{"compound": "GaMn", "space_group": "Pm-3m", "method": "RPBE", "remark": "not the ground state", "largest local magnetic moment (spin contribution) [μB]": 3.450}
{"compound": "Co3Mn4LiO12", "space_group": "#204", "method": "PBE+U", "largest local magnetic moment (spin contribution) [μB]": 3.570}
{"compound": "NiCa2B2O6", "space_group": "#14", "method": "r²SCAN", "largest local magnetic moment (spin contribution) [μB]": 1.660}
{"compound": "Co4Mn3CaO12", "space_group": "#204", "method": "PBE+U", "largest local magnetic moment (spin contribution) [μB]": 3.950}
{"compound": "Ba2FeAlO5", "space_group": "Imma", "method": "r²SCAN", "largest local magnetic moment (spin contribution) [μB]": 4.020}
{"compound": "cadmium chromium sulfide thiospinel", "system": "opposite spins on successive (001) layers", "method": "LDA", "largest local magnetic moment (spin contribution) [μB]": 2.637, "E − E(FM start) [meV per Cr atom]": 31.70, "experimental value": "CdCr2S4 (normal cubic spinel, Fd-3m): ordered moment = 3 μB (single crystal, for Cr, 2 K, SQUID magnetometry)"}
{"compound": "V2AlO4", "space_group": "I41/amd", "system": "-1.5% biaxial strain in the (001) plane", "method": "GGA-PBE", "largest local magnetic moment (spin contribution) [μB]": 1.616, "strain energy Es [meV per atom]": 5.128, "average of the two in-plane principal stresses (tension taken as positive) [GPa]": -5.510}
{"compound": "BaMnSbBi", "space_group": "#139", "method": "PBE+U", "largest local magnetic moment (spin contribution) [μB]": 4.393}
{"compound": "PtNd2O4", "space_group": "#69", "method": "GGA-PBEsol", "remark": "doubtful: differences from other cells or methods may come from unequal k-meshes, smearings or other settings", "largest local magnetic moment (spin contribution) [μB]": 2.871}
{"compound": "nickel tantalate (NiTa2O6)", "space_group": "#136", "system": "in the ferromagnetic phase", "method": "GGA-PBE", "largest local magnetic moment (spin contribution) [μB]": 1.540, "experimental value": "NiTa2O6 (P42/mnm): ordered moment = 1.6 μB (for Ni, 1.5 K, neutron powder diffraction)"}
{"compound": "Cs2CoSe2O6", "space_group": "C2/m", "method": "r²SCAN", "largest local magnetic moment (spin contribution) [μB]": 2.710}
{"compound": "Cr2OSeBr2", "space_group": "#25", "system": "with the lattice vectors of Cr2OSBr2", "method": "GGA-PBE", "largest local magnetic moment (spin contribution) [μB]": 3.403}